When KInF4 (I-4m2) is calculated with PBE, the lowest optical phonon at the zone centre (negative if imaginary) is -124.2 cm⁻¹ and the mean electronic relative permittivity is 2.115.

When Na₂CuP (Cmcm, #63) (+2.4% uniaxial strain along [100], other dimensions held) is calculated with BLYP+D3, the mean electron effective mass is 0.26 m_e.

We ran PBEsol on a freestanding sheet of SnPtSe₄ (-1% biaxial strain in its plane) and found that its lowest optical phonon at the zone centre (negative if imaginary) is 78.49 cm⁻¹.

We ran PBE on ilmenite-type MnNiO3 (R-3) (remark: not the ground state) and found that its lattice constant a is 4.959 Å, its lattice constant c is 13.66 Å, its density is 5.533 g/cm³, its mean distance to the nearest neighbour is 1.936 Å, its shortest distance from Mn to its first shell of neighbours is 1.918 Å and its longest distance from Mn to its first shell of neighbours is 1.949 Å. In experiments on it, a = 4.901 Å (ilmenite, 298 K).

We ran EAM (force field) on PdNi₃ (R-3m, #166) and found that its elastic constant C44 is 51.30 GPa, its Poisson's ratio (Hill average) is 0.327, its longitudinal speed of sound in a polycrystal is 4.891 km/s, its transverse speed of sound in a polycrystal is 2.479 km/s and its elastic Debye temperature is 360.3 K.

When Sr₃PbF₈ (Pm-3m, #221) is calculated with SevenNet-0 (machine-learned potential) (remark: without LO-TO splitting), the highest zone-center phonon frequency is 332 cm-1.

When a sheet of Mo2S3Se (+0.5% biaxial strain in its plane) is calculated with PBEsol, the mean electron effective mass is 0.48 m_e.

We ran PBEsol on HfZrO₄ (P2₁/m, #11) and found that its volume is 11.0 Å³/atom.

When Ag₃Cu₃Sn₂ (Pmm2, #25) is calculated with PET-MAD-S 1.6 (machine-learned potential) (remark: without LO-TO splitting), the highest zone-center phonon frequency is 184 cm-1.

We ran Stillinger-Weber (force field) on Cd₂Zn₂S₃Se (R3m, #160) and found that its elastic constant C44 is 30.97 GPa, its Poisson's ratio (Hill average) is 0.296, its longitudinal speed of sound in a polycrystal is 5.037 km/s, its transverse speed of sound in a polycrystal is 2.709 km/s and its elastic Debye temperature is 317.6 K.

When In₃Al₂As₄Sb (Cm, #8) is calculated with LDA, the theoretical smallest direct gap is 0.194 eV.

We ran PBE on a freestanding sheet of In₃GaSe₃S (+2.4% biaxial strain in its plane) (remark: doubtful) and found that its electron affinity is 4.71 eV.

We ran PBEsol on B2 MgAg (Pm-3m) and found that its volume is 17.7 Å³/atom. Measurements on it find a volume of 16.85 Å³/atom (diffraction).

When In₅GaN₆ (Cm, #8) is calculated with HSE06, the theoretical smallest direct gap is 0.643 eV.

When VNbN2 (P63/mmc) is calculated with vdW-DF2 (remark: doubtful: it includes the strain energy of another functional's geometry), the formation energy is -1.15 eV/atom.

We ran PBE on Al₂PAs (P-4m2, #115) and found that its theoretical band gap is 1.24 eV.

We ran HSE06 on CdNiO2 (P3m1) and found that its net magnetic moment is 0.51 μB/atom.

When Ni2AgAl2 (R-3m) is calculated with PET-OMat-S (machine-learned potential), the elastic constant C44 is 51.95 GPa, the Poisson's ratio (Hill average) is 0.335, the longitudinal speed of sound in a polycrystal is 5.241 km/s, the transverse speed of sound in a polycrystal is 2.608 km/s and the elastic Debye temperature is 362.9 K.

We ran PBEsol on a sheet of VPtS2Se2 (on the lattice of SnPtS2Se2) and found that its net magnetic moment is 0.17 μB/atom.

When BiRuLa₂O₆ (R3, #146) is calculated with HSE06, the net magnetic moment is 0.10 μB/atom.

We ran r²SCAN on TaNbV₂O₁₀ (Pm, #6) and found that its hole mass (harmonic mean over directions) is 3.839 m_e.

We ran HSE06@PBE on AgH4GaO4 (P2/m) and found that its theoretical band gap is 2.65 eV.

When InN is calculated with PBE, the volume is 16.1 Å³/atom. Experiment gives it a volume of 15.39 Å³/atom (diffraction).

We ran WC on IrNi₃Si₄ (Cc, #9) and found that its theoretical band gap is 0.00 eV.

When YScGa₄N₆ (Cm, #8) is calculated with WC, the theoretical smallest direct gap is 2.641 eV.

When beta1-NiZn (P4/mmm, #123) is calculated with PBEsol, the density is 8.944 g/cm³, the mean distance to the nearest neighbour is 2.485 Å, the lattice constant a is 2.669 Å, the lattice constant c is 3.234 Å and the mean distance from the Zn site to its 12 nearest neighbours is 2.546 Å. Experimentally, it has a = 2.747, c = 3.178 Å (tetragonally distorted CsCl type).

When HfTe₂ (P-3m1, #164) (on the lattice of PdTe2) is calculated with PBE+D3(BJ), the density of states within about 0.2 eV of the Fermi level is 0.406 states/eV per atom and the mean Fermi velocity is 5.004 10⁵ m/s.

When GeSi₃O₈ (C2, #5) (+2% biaxial strain in the (001) plane) is calculated with RPBE, the mean electron effective mass is 1.01 m_e.

When Mg₂TlAlI₈ (Cmmm, #65) is calculated with PBEsol, the density is 4.888 g/cm³, the mean distance to the nearest neighbour is 2.864 Å, the lattice constant a is 9.689 Å, the lattice constant b is 10.09 Å, the lattice constant c is 9.000 Å and the mean distance from the Al site to its 6 nearest neighbours is 2.798 Å.

We ran LDA on Na₆CS (Pmmm, #47) (at 4.5 GPa) and found that its density of states within about 0.2 eV of the Fermi level is 0.294 states/eV per atom.

When Mo₄SSe₅Te₂ (P3m1, #156) (+0.8% biaxial strain in the (0001) plane) is calculated with PBE+D3(BJ), the strain normal to the (0001) plane is -0.313 %.

We ran PBE on MgZn₃O₄ (Cc, #9) and found that its density is 4.784 g/cm³, its mean distance to the nearest neighbour is 1.992 Å, its lattice constant a is 6.573 Å, its lattice constant b is 11.38 Å, its lattice constant c is 6.206 Å and its β of the conventional cell is 121.8 °.